DFT results

Crystal, Space group, Case, Method, Remark, Result, experiment
CdZn3Se2Te2, P3m1, "(11-20) surface, 10.5 Å film", hybrid DFT (HSE06), -, surface energy σ 0.15 J m-2, -
S1 Te3 W2, "Pm, #6", -, rev-vdW-DF2, -, heat of formation -0.22 eV/atom, -
As1 B2 P1(110) surface, "I-42d, #122", 6.6 Å film, DFT (PBEsol), -, surface energy σ 1.92 J m-2, -
double perovskite Sr2CoNbO6, "Fm-3m, #225", -, DFT (r2SCAN), -, lattice parameter a 7.770 Å, -
Ga8As3PSb4, R-3m, -, MACE-MPA-0 (machine-learned potential), -, C44 39.35 GPa; ω_max(Γ) of the simulation cell 175.5 cm⁻¹; mixing enthalpy with respect to C2/m Ga2PSb and C2/m Ga2AsSb 2.877 meV per atom; Poisson's ratio (Hill) 0.301; longitudinal sound speed in the polycrystalline material 3.669 km/s; S-wave velocity of the polycrystalline material 1.958 km/s, -
Cl3 I1 Pd1 Rb2, "Amm2, #38", -, r²SCAN-L, -, calculated energy band gap 1.29 eV, -
Hf1 Ir4 Zn2 Zr1, "P4/mmm, #123", "Sc incorporated on the Zr sublattice, 1 in 4", DFT (PBEsol), -, ΔE_sub -0.05 eV, -
Ba1 Mo1 O6 Sb1(11-20) surface, "P312, #149", 8.1 Å film, r²SCAN+D3(BJ)-ATM, -, calculated energy band gap 0.00 eV, -
Cd2 I1 P3, "C2/c, #15", -, hybrid DFT (HSE06), -, calculated energy band gap 1.80 eV, band gap 1.74 eV (powder)
Cs1 F4 Mn1, "P4/n, #85", -, DFT (LDA), -, maximum spin magnetic moment on a single atom 3.873 μB, "ordered moment 4 μB (for Mn, 2.2 K, neutron powder diffraction)"
HfTi4N5, I4/mmm, "(110) surface, 6.4 Å film", AM05, doubtful: it includes the strain energy of another functional's geometry, surface energy σ 1.51 J m-2, -
Al1 In1 N3 Y1, "P2_1, #4", "neutral Al vacancy, 36-atom cell", GW (G0W0 from HSE06), doubtful, calculated largest energy gap near the Fermi level 1.895 eV; calculated energy gap between occupied and unoccupied states 1.895 eV, -
Cd1 S4 Te2 Zn5, "P3m1, #156", "neutral S vacancy (site 2 of 4), 36-atom cell, from the pure elements", PET-MAD-S 1.6 (machine-learned potential), -, E_f 4.16 eV, -
BiSb3Se4Te2, Cm, "sheet, 3 layers", PBEsol+D3(BJ), doubtful, ionization potential (IP) 5.48 eV, -
Pd2CuIn4, R-3m, "neutral In vacancy (6-fold site), 28-atom cell", optPBE-vdW, -, density of states within about 0.4 eV of the Fermi energy 0.452 states/eV per atom, -
Mn3WO6, R-3, -, BEEF-vdW, not the ground state, maximum spin magnetic moment on a single atom 4.465 μB, "Mn3WO6 (Ni3TeO6-type, R3): ordered moment 4.2 μB (for Mn, 5 K, neutron powder diffraction)"